First-principles data

Compound; Space group; System; Method; Remark; Cell volume per atom [Å³ per atom]; expt.
HgCdSeTe; R3m; -; PET-MAD-S 1.6+D3(BJ) (machine-learned potential); -; 32; -
Mg6 O7 Zn1; C2/m; -1% biaxial strain in the (100) plane; SevenNet-l3i5 (machine-learned potential); -; 10; -
Al1 Ni6 Si1; P4/mmm; -; DFT-PBE; -; 11; -
3C-SiC; F-43m; -3% biaxial strain in the (110) plane; PBE+D4; -; 10; unstrained SiC (F-43m): volume = 10.35 Å³/atom (diffraction)
Al2 In1 O6 Sc1; R3; -; MACE-MPA-0 (machine-learned potential); -; 10; -
ordered GaTe₀.₅Se₀.₅; P3̄m1; -; PET-OMAD-S+D3(BJ) (machine-learned potential); -; 25; -
yttrium tantalate; P4̄m2; at 12 GPa; MACE-MPA-0 (machine-learned potential); -; 11; YTaO4 (P2/c) at ambient pressure: volume = 12.21 Å³/atom (diffraction)
ordered Rb₀.₅K₀.₅CaF₃; Fm3̄m; -; DFT-PBE; -; 18; -
CsHgSe; Cmcm; -; MACE-MPA-0 (machine-learned potential); doubtful: it relaxed to a cell whose proportions differ from the given one's by over 8%; 46; -
C1 N3 Ti4; Pm3̄m; -0.5% uniaxial strain along [110]; PET-OMat-S (machine-learned potential); -; 10; -
YScAl2O6; P-3m1; -; MACE-MPA-0+D3(BJ) (machine-learned potential); -; 11; -
cassiterite (tin dioxide); -; -; DFT-r2SCAN; -; 12; volume = 11.91 Å³/atom (diffraction)
Ga1 Nb1 Sn2 V4; I4/mcm; -; DFT-PBE; -; 16; -
aluminum antimonide; -; -; PBE+D3(BJ); -; 29; volume = 28.86 Å³/atom (diffraction)
C2 Nb1 Zr1; R3̄m; -; MACE-MPA-0 (machine-learned potential); -; 12; -
C6 Nb1 Ta5; Pmmm; +1.5% biaxial strain in the (001) plane; CHGNet 0.3.0 (machine-learned potential); -; 11; -
alumotantite (aluminum tantalate); -; -1% biaxial strain in the (010) plane; DFT-PBEsol; -; 10; unstrained AlTaO4 (Pbcn): volume = 10.06 Å³/atom (diffraction)
NbSe2; P63/mmc; -; GFN1-xTB (tight binding); -; 18; volume = 21.44 Å³/atom (diffraction)
Au3 Rb1 Se2; P3̄m1; -; DFT-PBE; -; 32; volume = 28.17 Å³/atom (diffraction)
Mn1 Ni6 Pt1; Fm3̄m; +2.25% uniaxial strain along [001]; PET-OMat-S (machine-learned potential); -; 12; -
L11 PtCu; -; -; WC; -; 14; -
tetradymite-type Sb₂SeTe₂; R3̄m; +1.6% biaxial strain in the (0001) plane; PBE+D3(BJ); -; 30; unstrained Sb2SeTe2 (R-3m): volume = 30.32 Å³/atom (302 K, diffraction)
PtNi3GeSi3; Pm; +2% uniaxial strain along [100]; PET-OMAD-S (machine-learned potential); -; 13; -
ordered CuIn₀.₅Al₀.₅S₂; I4̄; -; DFT-PBEsol; -; 19; -
ordered Hg₀.₅Zn₀.₅Se₀.₅Te₀.₅; R3m; -1% biaxial strain in the (10-10) plane; Stillinger-Weber (force field); -; 28; -
Ag5 Cu1 Sn2; Pm; -3.6% uniaxial strain along [001]; PBE+D3; -; 18; -
AgSnN; P63mc; -; PET-OMat-S (machine-learned potential); -; 17; -
As2 Cu4 K1; R3̄m; +3% biaxial strain in the (0001) plane; PW91; -; 19; -
bcc tantalum; -; at 5 GPa; CHGNet 0.3.0 (machine-learned potential); -; 18; Ta (Im-3m) at ambient pressure: volume = 18.06 Å³/atom (diffraction)
magnesium oxide; Pm3̄n; -; PET-MAD-S 1.6+D3(BJ) (machine-learned potential); -; 14; MgO (Fm-3m): volume = 9.34 Å³/atom (diffraction)
hexagonal cadmium telluride; -; -; r2SCAN+D3(BJ); -; 35; CdTe (F-43m): volume = 34.01 Å³/atom (diffraction)
Al2 C4 Nb3 Ti3; P3̄m1; +1% biaxial strain in the (0001) plane; PET-OMAD-S (machine-learned potential); -; 13; -